Calculated properties

GGA-PBEsol predicts that the calcium arsenide CaAs (P6<sub>3</sub>/mmc, #194) (starting model isostructural with NiAs) has a V/N of 25 Å^3/atom. When CaAs (P-62m) is measured, the volume is 26.39 Å³/atom (diffraction). r²SCAN gives RaMnSeO6 (P312) (at 6 GPa) a V/N of 13 Å^3/atom. rigid-ion Morse (force field) gives TiSi<sub>2</sub>O<sub>6</sub> (C2, #5) a V/N of 14 Å^3/atom. HSE predicts that the tantalum tungsten carbide TaWC<sub>2</sub> (Imm2, #44) has a density of states within about 0.2 eV of the Fermi energy of 0.522 states/eV per atom. HSEsol gives Si4Ge3Sn (Cmm2) an absorption edge at α = 10 μm⁻¹ of 2.162 eV, a reflectance (589 nm) of 40.79 %, a n at 589 nm of 4.501, a n at 193 nm of 1.081 and an extinction coefficient κ (λ = 193 nm) of 2.834. MACE-MPA-0+D3(BJ) (machine-learned potential) predicts that the barium gallium hafnium oxide BaGa<sub>2</sub>HfO<sub>6</sub> (R-3, #148) (remark: without LO-TO splitting) has a maximum zone-center phonon frequency (no LO-TO splitting) of 612 cm⁻¹. SevenNet-0 (machine-learned potential) predicts that intermetallic TiAu<sub>4</sub> (I4/m, #87) (+1.5% uniaxial deformation along [110]) has a strain energy of 0.372 meV atom⁻¹ and a σ (uniaxial, tension positive) of 0.456 GPa. SevenNet-0 (machine-learned potential) gives the gold neodymium oxide AuNdO<sub>2</sub> (R-3m, #166) a formation enthalpy of -1.7 eV per atom. SevenNet-l3i5 (machine-learned potential) predicts that the lanthanum rhodium platinum silicide LaRhPtSi<sub>2</sub> (P4/nmm, #129) has a formation enthalpy of -1.1 eV per atom. r²SCAN gives Nb3WCN2 (Imm2) a density of states within about 0.2 eV of the Fermi energy of 0.339 states/eV per atom. MACE-MPA-0+D3(BJ) (machine-learned potential) predicts that CsLi<sub>2</sub>AsO<sub>4</sub> (I-42m, #121) (remark: without LO-TO splitting) has a maximum zone-center phonon frequency (no LO-TO splitting) of 769 cm⁻¹. MACE-MPA-0 (machine-learned potential) predicts that SrGeS2O8 (R-3m) has a V/N of 13 Å^3/atom. OFR2 predicts that intermetallic MnCoZn<sub>2</sub> (I4/mmm, #139) (at p = 3 GPa) has a density of states within about 0.2 eV of the Fermi energy of 0.338 states/eV per atom, an average electron speed at the Fermi level of 5.795 10⁵ m/s, an electron spin polarization in an energy window around E<sub>F</sub> of -16.76 % and a maximum spin magnetic moment on a single atom of 3.421 μB. rev-vdW-DF2 predicts that hafnium triselenide (Cmcm, #63) ((010)-plane biaxial strain: -0.5%) has a theoretical energy band gap of 0.0 eV. In experiments on unstrained HfSe3 (P21/m), the band gap is 1.02 eV. GGA-PBEsol gives HfMn2Sb2 (I4/mmm) a formation enthalpy of 0.1 eV per atom. GGA-PBEsol gives intermetallic Fe<sub>3</sub>Co<sub>3</sub>Pt<sub>4</sub> (P3m1, #156) a formation enthalpy of 0.0 eV per atom. PBEsol+DMFT predicts that the hafnium molybdenum nitride Hf<sub>3</sub>MoN<sub>3</sub> (R3m, #160) (at p = 6 GPa) has a largest lasting magnetic moment of any d shell in the paramagnetic regime of 0.267 μB, a largest equal-time local magnetic moment of any d shell of 1.724 μB and a quasi-particle mass in units of the bare band mass of 1.114. r²SCAN predicts that CeNiPb (P63/mmc) (remark: without LO-TO splitting) has a maximum zone-center phonon frequency (no LO-TO splitting) of 187 cm⁻¹. r²SCAN predicts that Fe4PtNi5 (C2/m) has a theoretical energy band gap of 0.0 eV. r²SCAN+D3(BJ) predicts that Ga<sub>3</sub>BN<sub>2</sub>Sb<sub>2</sub> (Pm, #6) has a length of lattice vector a of 5.068 Å, a b lattice parameter of 2.841 Å, a unit-cell edge length c of 9.367 Å, a ρ<sub>calc</sub> of 6.068 g/cc, a mean nearest-neighbor separation of 2.019 Å and a lattice parameter β (conventional cell) of 94.14 °. vdW-DF-C09 predicts that CaAg2Si2 (I4/mmm) has a V/N of 19 Å^3/atom. rev-vdW-DF2 gives VSe2 (P63mc) a net magnetization of 0.3 μ_B/atom. PBE0 gives the cesium potassium antimonide CsKSb<sub>3</sub> (Fmmm, #69) (remark: doubtful) a theoretical direct band gap of 0.874 eV. PBEsol+DMFT gives TiCoNi (I4mm) (at 7.5 GPa) a largest lasting magnetic moment of any d shell in the paramagnetic regime of 0.497 μB, a largest equal-time local magnetic moment of any d shell of 1.613 μB and a quasi-particle mass in units of the bare band mass of 1.831. r²SCAN predicts that intermetallic CoAgAl<sub>2</sub> (Fm-3m, #225) (at p = 2.5 GPa) has a length of lattice vector a of 5.979 Å, a ρ<sub>calc</sub> of 6.861 g/cc, a mean nearest-neighbor separation of 2.589 Å, a shortest Al–neighbor distance in the first coordination shell of 2.589 Å, a first-shell Al bond distance (max.) of 2.589 Å and a volumetric strain of -1.595 %. r²SCAN gives MgPb3Sn2Se6 (P3m1) a formation enthalpy of -0.7 eV per atom. MACE-MPA-0 (machine-learned potential) gives the cesium magnesium cadmium arsenide CsMg<sub>3</sub>CdAs<sub>3</sub> (Pmm2, #25) (remark: without LO-TO splitting) a maximum zone-center phonon frequency (no LO-TO splitting) of 273 cm⁻¹. BEEF-vdW gives Rb<sub>2</sub>SiSb<sub>2</sub> (Ibam, #72) a V/N of 41 Å^3/atom. LC-ωPBE gives ordered Mo<sub>0.75</sub>W<sub>0.25</sub>O<sub>3</sub> (Cm, #8) a theoretical direct band gap of 8.316 eV and a median optical transition energy of 13.47 eV. r²SCAN gives WPt4 (I4/m) (+1.2% biaxial strain in the (110) plane) a V/N of 15 Å^3/atom. HSE06+D3 predicts that C<sub>18</sub>H<sub>22</sub>Al<sub>2</sub>O<sub>4</sub>Se<sub>2</sub> (P-1, #2) (at p = 1 GPa) has a V/N of 10 Å^3/atom. Experiment gives C18H22Al2O4Se2 (P-1) at ambient pressure a volume of 11.39 Å³/atom (163 K, diffraction). MS0 gives Ge<sub>2</sub>H<sub>6</sub>O<sub>2</sub>S (Cmcm, #63) (-1.5% uniaxial deformation along [010]) a direction-averaged hole mass m<sub>h</sub> (harmonic mean) of 1.628 m_0.